{"compound": "CaMgSi", "space_group": "Pnma", "system": "(010) surface, 8.8 Å film", "method": "HSE", "IP [eV]": 3.45}
{"compound": "arsenopyrite (FeAsS)", "system": "(010) face, 11.2 Å film", "method": "GGA-PBE", "remark": "doubtful", "IP [eV]": 4.77}
{"compound": "rock-salt LiCl(110) surface", "system": "14.6 Å film", "method": "GGA-PBE", "IP [eV]": 6.79}
{"compound": "tetragonal Cd3SeTe2(100) surface", "space_group": "I-4m2", "system": "9.0 Å film", "method": "HSE", "IP [eV]": 5.84}
{"compound": "rhombohedral Sb2Te3", "space_group": "R-3m", "system": "two-dimensional structure, 2 layers", "method": "LDA", "IP [eV]": 4.93}
{"compound": "CuInTe2", "space_group": "P3m1", "system": "(11-20) surface, 6.6 Å film", "method": "GGA-PBE", "IP [eV]": 4.80}
{"compound": "Bi3SbTe6", "space_group": "Cm", "system": "sheet, 1 layer", "method": "r2SCAN+D3(BJ)-ATM", "IP [eV]": 5.39}
{"compound": "rhombohedral ZnCdO2(11-20) surface", "space_group": "R3m", "system": "6.9 Å film", "method": "PBEsol+D3", "IP [eV]": 5.57}
{"compound": "orthorhombic VHfSi4(010) surface", "space_group": "Amm2", "system": "7.1 Å film", "method": "GGA-PBE", "IP [eV]": 4.57}
{"compound": "Zn2SSe", "space_group": "R3m", "system": "(11-20) surface, 3.9 Å film", "method": "HSE06@PBE", "IP [eV]": 6.76}
{"compound": "Sc4InN5", "space_group": "Immm", "system": "(010) surface, 9.1 Å film", "method": "rev-vdW-DF2", "IP [eV]": 4.20}
{"compound": "trigonal HgCdSe2(11-20) surface", "space_group": "P3m1", "system": "4.4 Å film", "method": "LDA", "IP [eV]": 5.95}
{"compound": "cubic AgNaO(110) surface", "space_group": "F-43m", "system": "8.1 Å film", "method": "HSEsol", "IP [eV]": 4.22}
{"compound": "Ga2TeS", "space_group": "R3m", "system": "sheet, 1 layer", "method": "PBEsol+D3", "remark": "doubtful", "IP [eV]": 5.51}
{"compound": "trigonal CdMgSe2(11-20) surface", "space_group": "P3m1", "system": "8.5 Å film", "method": "LDA", "IP [eV]": 6.29}
{"compound": "tetragonal TiZrO4(100) surface", "space_group": "I-4m2", "system": "5.9 Å film", "method": "GGA-PBE", "IP [eV]": 6.63}
{"compound": "orthorhombic TiHfS4(010) surface", "space_group": "Cmmm", "system": "8.4 Å film", "method": "HSE", "IP [eV]": 6.81}
{"compound": "SnSi3", "space_group": "Pmma", "system": "(100) surface, 7.9 Å film, hydrogen-capped", "method": "RPBE", "IP [eV]": 4.61}
{"compound": "CdSb2", "space_group": "Pna21", "system": "(100) surface, 11.3 Å film", "method": "GGA-PBE", "IP [eV]": 4.40}
{"compound": "GaSb-I(110) surface", "system": "8.6 Å film", "method": "HSE", "IP [eV]": 4.90, "observed": "ionisation energy = 4.76 eV (single crystal, (110) face, photoelectric threshold)"}
{"compound": "trigonal Zn5MgO6(10-10) surface", "space_group": "P31m", "system": "14.6 Å film", "method": "GGA-PBEsol", "IP [eV]": 6.27}
{"compound": "rhombohedral NaNCO(11-20) surface", "space_group": "R3m", "system": "8.6 Å film", "method": "r²SCAN", "IP [eV]": 6.38}
{"compound": "orthorhombic Cd5Se3Te2(100) surface", "space_group": "Imm2", "system": "6.8 Å film", "method": "GGA-PBE", "IP [eV]": 5.50}
{"compound": "orthorhombic GeS", "space_group": "Pnma", "system": "sheet, 3 layers", "method": "rev-vdW-DF2", "IP [eV]": 5.09, "observed": "GeS (orthorhombic (GeS-type, Pnma)): ionisation energy = 5.7 eV (photoemission)"}